Computed values

formula  space group  method  result  experiment
rhombohedral germanium monotelluride  -  HSEsol  lattice parameter a 4.142 Å; c-axis length 10.710 Å  a = 4.17, c = 10.71 Å (rhombohedral)
titanite-type CaSi2O5  C2/c  B3LYP  computed band gap 7.1 eV  -
tetragonal thallium indium telluride  #140  B3LYP  computed minimum direct energy gap 1.87 eV  -
buetschliite (C<sub>2</sub>CaK<sub>2</sub>O<sub>6</sub>)  -  rVV10  lattice parameter a 5.406 Å; c-axis length 17.902 Å  a = 5.382, c = 18.156 Å (diffraction)